When CaP2Cr2O8 (space group R-3) is calculated with PBE+U, the unit-cell edge length a is 4.972 Å and the unit-cell parameter c is 21.07 Å.
When LaLuNi2O6 (space group Imm2) (ISPIN = 1) is calculated with PBEsol, the unit-cell edge length a is 5.267 Å, the unit-cell parameter b is 7.521 Å, the unit-cell parameter c is 5.330 Å, the mass density is 8.294 g cm⁻³ and the avg. NN distance r_NN is 1.988 Å.
When Ni3Fe (space group C2/m) is calculated with PBEsol, the unit-cell edge length a is 8.172 Å, the unit-cell parameter b is 2.460 Å, the unit-cell parameter c is 4.277 Å, the mass density is 9.098 g cm⁻³, the avg. NN distance r_NN is 2.458 Å and the lattice angle β of the conventional cell is 99.99 °.
When AlGa2As3 (space group P3m1) is calculated with r²SCAN, the unit-cell edge length a is 4.011 Å, the unit-cell parameter c is 9.823 Å, the mass density is 4.745 g cm⁻³ and the avg. NN distance r_NN is 2.454 Å.
We ran PBEsol on TiNbCN (space group P4/mmm) and found that its unit-cell edge length a is 3.076 Å, its unit-cell parameter c is 4.327 Å, its mass density is 6.768 g cm⁻³ and its avg. NN distance r_NN is 2.163 Å.
We ran PBE on clausthalite (lead selenide) and found that its unit-cell edge length a is 6.213 Å, its mass density is 7.927 g cm⁻³, its avg. NN distance r_NN is 3.106 Å, its distance from selenium to the closest atom in its first coordination shell is 3.106 Å and its maximum distance from Se to its first-shell neighbors is 3.106 Å. Measurements on it find a = 6.147 Å (300 K) and a density of 8.26 g/cm³ (rock salt).
We ran PBEsol on TaNbAl6 (space group C2/m) (C2/m ordering, 50% unlike pairs) and found that its unit-cell edge length a is 9.349 Å, its unit-cell parameter b is 3.821 Å, its unit-cell parameter c is 7.651 Å, its mass density is 5.803 g cm⁻³ and its avg. NN distance r_NN is 2.702 Å.
We ran PBEsol on MgZnSnGeO6 (space group R3) and found that its unit-cell edge length a is 5.153 Å, its unit-cell parameter c is 13.89 Å, its mass density is 5.878 g cm⁻³, its avg. NN distance r_NN is 1.954 Å, its distance from magnesium to the closest atom in its first coordination shell is 2.064 Å and its maximum distance from Mg to its first-shell neighbors is 2.148 Å.
We ran PBE on Nb2Se3 (space group P21/m) and found that its unit-cell edge length a is 6.641 Å, its unit-cell parameter b is 3.441 Å, its unit-cell parameter c is 9.292 Å, its mass density is 6.816 g cm⁻³, its avg. NN distance r_NN is 2.587 Å and its lattice angle β of the conventional cell is 104.1 °. Experimentally, it has a = 6.503, b = 3.434, c = 9.215 Å (diffraction, on the paper's own axes) and a density of 7.012 g/cm³ (Mo2S3 type, X-ray density, X-ray diffraction).
When Fe4Co3 (space group R3) (pressurized to 5 GPa) is calculated with PBE, the unit-cell edge length a is 6.643 Å, the unit-cell parameter c is 6.130 Å, the mass density is 8.510 g cm⁻³, the avg. NN distance r_NN is 2.473 Å, the distance from iron to the closest atom in its first coordination shell is 2.473 Å and the maximum distance from Fe to its first-shell neighbors is 2.551 Å.
We ran PBEsol on SrYIr4C4 (space group F222) (pressurized to 4 GPa) and found that its unit-cell edge length a is 6.393 Å, its unit-cell parameter b is 9.265 Å, its unit-cell parameter c is 9.330 Å, its mass density is 11.94 g cm⁻³, its avg. NN distance r_NN is 2.153 Å and its distance from iridium to the closest atom in its first coordination shell is 1.965 Å.
We ran PBE+U on Na3LiNi4F12 (space group Pm) and found that its unit-cell edge length a is 5.342 Å, its unit-cell parameter b is 7.727 Å, its unit-cell parameter c is 5.537 Å and its lattice angle β of the conventional cell is 90.10 °.